DFT results

fcc palladium, -1.2% uniaxial strain along [001]; PBE; volume: 15.4 Å³ per atom [experimental value: unstrained Pd (Fm-3m): volume 14.71 Å³/atom (diffraction)]
tetragonal calcium disilicide in I4/mmm, No. 139; rev-vdW-DF2; density of states within about 0.2 eV of the Fermi level: 0.411 states/eV per atom; mean Fermi velocity: 6.531 10⁵ m/s
cubic gold in Fm-3m, No. 225, +2% biaxial strain in the (001) plane; PBE; density of states within about 0.2 eV of the Fermi level: 0.283 states/eV per atom; mean Fermi velocity: 13.71 10⁵ m/s; Drude plasma energy (mean over directions): 8.783 eV; Drude plasma energy (in the basal plane): 8.792 eV; Drude plasma energy (along c): 8.765 eV; resistivity times mean free path, ρλ (mean over directions): 8.809 10⁻¹⁶ Ω m² [experimental value: unstrained Au (Fm-3m): plasma energy 9.06 eV (Drude fit to measured dielectric function), plasma energy 9.02 eV (Drude fit to measurements, epsilon infinity taken as 1), plasma energy 9 eV (approximate, Drude plasma energy)]
alpha-aluminum trifluoride, +3% biaxial strain in the (0001) plane; PBEsol (remark: without LO-TO splitting); highest zone-center phonon frequency: 701 cm⁻¹
zinc-blende boron nitride; PBEsol; lattice constant a: 3.607 Å; density: 3.512 g/cm³; mean distance to the nearest neighbour: 1.562 Å; shortest distance from N to its first shell of neighbours: 1.562 Å; longest distance from N to its first shell of neighbours: 1.562 Å [experimental value: a = 3.616 Å (zincblende, X-ray powder diffraction), density 3.5 g/cm³ (cubic (zincblende), X-ray lattice constant)]
rhombohedral W4Nb in R-3m, No. 166; r2SCAN; bulk modulus: 289 GPa
tetragonal HfZrC2 in P4/mmm, No. 123; r2SCAN; resistivity at 300 K: 16.3 μΩ cm
orthorhombic distrontium germanide in Pnma, No. 62; PBEsol; elastic Debye temperature: 209.8 K
hcp rhenium in P6_3/mmc, No. 194, +1.2% biaxial strain in the (0001) plane; r2SCAN (remark: doubtful); mean Fermi velocity: 4.839 10⁵ m/s
rhombohedral tetraaluminium tricarbide, +0.75% uniaxial strain along [0001]; PBEsol (remark: without LO-TO splitting); highest zone-center phonon frequency: 844 cm⁻¹ [experimental value: Al4C3 (R-3m): highest zone-centre phonon 864 cm⁻¹ (the highest of six Raman-active modes, at room temperature, by Raman spectroscopy, on a powder)]
hcp elemental magnesium in P6_3/mmc, No. 194; r2SCAN; density of states within about 0.2 eV of the Fermi level: 0.364 states/eV per atom; Drude plasma energy (mean over directions): 7.334 eV; Drude plasma energy (in the basal plane): 7.157 eV; Drude plasma energy (along c): 7.675 eV; resistivity times mean free path, ρλ (mean over directions): 10.66 10⁻¹⁶ Ω m²; resistivity times mean free path, ρλ (in the basal plane): 11.09 10⁻¹⁶ Ω m²
hexagonal Ag3Rh in P-6m2, No. 187; PBEsol; volume: 15.8 Å³ per atom